AlFe in Pm-3m by MACE-MPA-0 (machine-learned potential) -> volume per atom 11.7 A^3/atom [measured: volume = 12.32 Å³/atom (diffraction)]
AsBeK4P in R3m, neutral phosphorus antisite on the beryllium site, supercell of 28 atoms by PBE -> largest on-site spin moment 0.165 μ_B
AsGa6P3Sb2 in Pm, sulfur substitutional on phosphorus (site 2 of 3), on 1 of 6 sublattice sites by PBEsol -> calculated energy separation between the highest filled and lowest empty states 0.000 eV
SSeSn (110) surface in Imma, 5.3 Å thin film by LAK -> E_vac − E_VBM 5.98 eV
AuCd (11-20) surface in R-3m, 7.5 Å thin film by optB88-vdW -> density of electronic states g(E) within roughly 0.2 eV on either side of the Fermi level 0.416 states/eV per atom
N3TiVZr in P-3m1 by r2SCAN -> density of electronic states g(E) within roughly 0.4 eV on either side of the Fermi level 0.522 states/eV per atom
IMoP in P63mc, tellurium substitutional on iodine, on 1 of 8 sublattice sites by LDA -> density of electronic states g(E) within roughly 0.4 eV on either side of the Fermi level 0.320 states/eV per atom
SD-Li2NO2P, carbon substitutional on nitrogen, with 25% carbon by PBE+D3(BJ) -> total magnetization of the cell 1 μ_B, largest on-site spin moment 0.362 μ_B